Computed values

PET-OMAD-S (machine-learned potential) predicts that a (010)-oriented ordered GeS0.5Te0.5 surface in Cm (6.0-Å-thick slab) has a surface energy per unit area of 0.47 J/m2.
PET-OMat-S (machine-learned potential) gives the (010) surface of CoFe in Cmmm (11.9 Å film) a surface energy per unit area of 2.30 J/m2.
PBE+D3(BJ) predicts that a freestanding sheet of W3S4Se2 in Cm (layer count 4) has a ⟨dNN⟩ of 2.435 angstrom, a z_max − z_min of the atomic positions of 21.94 angstrom and an average spacing between neighboring layers of 6.208 angstrom.
DFT-PBEsol predicts that HfWN2 (hafnium tungsten nitride) in P-6m2 has a θD from the mean sound velocity of 557.3 K.
hybrid DFT (HSE06) gives a freestanding sheet of ordered InSe0.5S0.5 in R3m (layer count 2) a theoretical VBM–CBM gap of 2.05 eV.
BLYP predicts that N at the O position (NO) (site 1 of 4) in ordered Sn0.5Si0.5O2 in P2_1 (1/16 substitution) has a net spin magnetisation per cell of 1 μB and a maximum local spin moment of 0.781 μB.
DFT (r2SCAN) predicts that Th8Cd3Cu in P422 has a D(E) averaged from about 0.4 eV below to about 0.4 eV above EF of 1.107 states/eV per atom and a ΔE_mix vs. I4/mcm Th2Cu and I4/mcm Th2Cd of 20.06 meV atom⁻¹.
PBE+D3(BJ) gives Pb substituting for In (next to 1 In and 3 Te) in In3GaTe2Se2 in P3m1 (1 in 12) (remark: doubtful: the moment doesn't fit the electron count, so bands are partly filled on this k-mesh) a theoretical energy gap between occupied and unoccupied states of 0.000 eV.
MACE-MPA-0 (machine-learned potential) predicts that a neutral Sr monovacancy (VSr) in distrontium cuprate (Sr2CuO3) in Immm (30-atom simulation cell, with respect to the elemental phases) has a defect formation enthalpy ΔHf of 5.57 eV.
DFT-PBEsol gives a neutral Re vacancy in hcp Re in P63/mmc (48-atom cell, from the pure elements) a defect formation enthalpy ΔHf of 3.66 eV.
DFT (r2SCAN) gives Nb6B3C in Amm2 a D(E) averaged from about 0.4 eV below to about 0.4 eV above EF of 0.262 states/eV per atom and a ΔE_mix vs. P4/mbm Nb3B2 and P4/mbm Nb3C2 of -13.08 meV atom⁻¹.
DFT-PBEsol predicts that a (010) slab of CdHg2Te3 (cadmium mercury telluride) in Imm2 (13.8-Å-thick slab) has a conduction band minimum below the vacuum level of 4.46 eV.
hybrid DFT (HSE06) predicts that monoclinic nickel diphosphide (remark: doubtful: the k-points may have missed a band edge, or a crossing of bands) has a theoretical VBM–CBM gap of 1.46 eV. In the lab, it shows a band gap of 0.5 eV (monoclinic, polycrystal, thermal gap extrapolated to 0 K, resistivity vs temperature).
DFT (r2SCAN) predicts that Li2Mn3NbO8 (lithium manganese niobium oxide) in C2/m has a maximum local spin moment of 3.354 μB.
DFT-PBEsol gives rutile-type ruthenium dioxide a volume of 10.2 A^3/atom. Measurements on RuO2 (P42/mnm) find a volume of 10.45 Å³/atom (diffraction).
AM05 gives a (111) thin film of cobalt (Co) (≈8 Å thick, Co → Pd substitution at the outermost Co sites) a theoretical VBM–CBM gap of 0.00 eV.
DFT-PBE gives a (11-20) slab of Pb4SnSe5 (lead tin selenide) in R-3m (4.4-Å-thick slab) an ionisation energy of 4.69 eV.
DFT-PBE gives a (100)-oriented Zn4HgSe4Te surface in Imm2 (4.2-Å-thick slab) an ionisation energy of 5.46 eV.
DFT-PBEsol predicts that a (100) slab of In2GaP3 (indium gallium phosphide) in Imm2 (6.1-Å-thick slab) has a theoretical smallest direct gap of 0.946 eV.
DFT-PBEsol gives ZrTiSi2O8 in P-4m2 a largest normal-mode wavenumber at the simulation cell's Brillouin-zone center of 1130 cm⁻¹ and a ΔE_mix vs. F-43m TiSiO4 and F-43m ZrSiO4 of 4.440 meV atom⁻¹.
DFT (r2SCAN) gives a (100) slab of CaMn2Ge2 (calcium manganese germanide) in I4/mmm (7.9-Å-thick slab) (remark: doubtful) a vacuum work function of 3.90 eV.
DFT-PBE predicts that a (100) slab of FeCoB2 (iron cobalt boride) in Pmn2_1 (6.0-Å-thick slab) has a ⟨dNN⟩ of 1.926 angstrom, a film thickness measured between the outermost atomic centers of 4.402 angstrom and a minimum atomic pair distance r_min of 1.770 angstrom.
r²SCAN+rVV10 predicts that Br at the Te position (BrTe) (site 5 of 7) in GeBi2Sb2Te7 in P3m1 (1/21 substitution) has a theoretical largest spacing between adjacent energy levels near the Fermi level of 0.302 eV and a theoretical energy gap between occupied and unoccupied states of 0.000 eV.
DFT-PBEsol predicts that a (010) slab of Fe3CoPdNi intermetallic in Amm2 (7.4-Å-thick slab) has a net magnetic moment μ of 1.87 Bohr magnetons per atom.
DFT-PBE gives Sb substituting for S (site 2 of 3) in Mg2Zn4S3Te3 in P3m1 (1 in 9) a theoretical largest spacing between adjacent energy levels near the Fermi level of 0.831 eV and a theoretical energy gap between occupied and unoccupied states of 0.000 eV.
DFT (LDA) predicts that arsenic nitride (AsN) in Cmc2_1 has a theoretical smallest direct gap of 1.631 eV.
DFT-PBEsol gives a neutral S monovacancy (VS) (site 1 of 3) in a sheet of ordered HfS1.5Se0.5 (36-site supercell) (remark: doubtful) a vacuum work function of 4.87 eV.
RPBE gives the (001) surface of Mg4ZnO5 in Immm (7.5 Å film) (remark: doubtful: it includes the strain energy of another functional's geometry) a surface energy per unit area of 2.20 J/m2.
hybrid DFT (HSE06) gives a (11-20)-oriented SnPbSTe surface in R3m (8.6-Å-thick slab) a theoretical smallest direct gap of 1.419 eV.
DFT (LDA) gives a (11-20)-oriented ordered Si0.5Ge0.5 surface in R-3m (hydrogen-terminated film, 3.9 Å thick) a conduction band minimum below the vacuum level of 3.08 eV.
PET-OMat-S (machine-learned potential) gives a (11-20)-oriented MoSiC2 surface in P6_3mc (4.7-Å-thick slab) a surface energy per unit area of 1.88 J/m2.
revPBE+D3(BJ) predicts that the (010) surface of CuInSSe in Cc (12.1 Å film) has a conduction band minimum below the vacuum level of 4.17 eV.